Computed values

With PBEsol, we obtain for cubic SnS$_2$ (stannic sulfide) in Fd$\bar{3}$m, #227 a directional harmonic mean hole mass ⟨1/m$_h$*⟩⁻¹ of 0.800 m_0. With r²SCAN+rVV10, we obtain for brucite MgH$_2$O$_2$ a directional harmonic mean hole mass ⟨1/m$_h$*⟩⁻¹ of 1.313 m_0, a G$_{Hill}$ of 48.19 GPa, a Hill-averaged Young's modulus of 115.7 GPa, a C$_{11}$ of 183.4 GPa and a C$_{12}$ of 51.85 GPa. In the lab, it shows a shear modulus of 33.4 GPa (Brillouin elastic constants), a C11 of 156.7 GPa (brucite, trigonal, single crystal, 300 K, Brillouin scattering) and a C12 of 44.4 GPa (brucite (CdI2-type, trigonal), single crystal, 300 K, Brillouin spectroscopy). Calculations on trigonal Nb$_2$SnPb$_3$O$_9$ in P$\bar{3}$m1, #164 (on the lattice of Ba3SnNb2O9) with PBEsol yield a directional harmonic mean hole mass ⟨1/m$_h$*⟩⁻¹ of 1.503 m_0. With r²SCAN+rVV10, we obtain for orthorhombic CdCo$_2$O$_4$ (cadmium cobaltite) in Pmmn, #59 (remark: doubtful) a directional harmonic mean hole mass ⟨1/m$_h$*⟩⁻¹ of 3.438 m_0. Calculations on rhombohedral ordered Cd$_{0.5}$Zn$_{0.5}$SnO$_3$ in R3, #146 with RPBE yield a directional harmonic mean hole mass ⟨1/m$_h$*⟩⁻¹ of 2.625 m_0. Calculations on rhombohedral AlBN$_2$ in R3m, #160 (+1% uniaxial strain along [0001], other dimensions held) with LDA (remark: doubtful) yield a directional harmonic mean hole mass ⟨1/m$_h$*⟩⁻¹ of 0.719 m_0. Calculations on monoclinic NbTaO$_5$ in Pm, #6 (+1% uniaxial strain along [001]) with PBE yield a directional harmonic mean hole mass ⟨1/m$_h$*⟩⁻¹ of 1.920 m_0. With mBJ, we obtain for WZ indium monophosphide (-3% biaxial strain in the (11-20) plane, other dimensions held) a directional harmonic mean hole mass ⟨1/m$_h$*⟩⁻¹ of 0.335 m_0. In experiments on InP (P63mc), the hole mass is 0.81 m_e (nanostructure, along c, magneto-photoluminescence up to 29 T). Calculations on rhombohedral LiSbOTe in R3m, #160 with r²SCAN yield a directional harmonic mean hole mass ⟨1/m$_h$*⟩⁻¹ of 0.266 m_0. Calculations on MgZn3SeTe3 in P3m1 (at 3 GPa) with r²SCAN+SOC yield a directional harmonic mean hole mass ⟨1/m$_h$*⟩⁻¹ of 0.280 m_0. Calculations on Ti2Sn3O10 in Cmmm with PBE yield a directional harmonic mean hole mass ⟨1/m$_h$*⟩⁻¹ of 1.706 m_0, a G$_{Hill}$ of 93.49 GPa, a Hill-averaged Young's modulus of 240.3 GPa, a total-energy difference E − E(ordered Cmm2) of -3.809 meV per atom and a VRH Poisson's ratio of 0.285. Calculations on monoclinic ordered Ta$_{0.5}$Nb$_{0.5}$SbO$_5$ in Pm, #6 with vdW-DF-C09 yield a directional harmonic mean hole mass ⟨1/m$_h$*⟩⁻¹ of 2.505 m_0.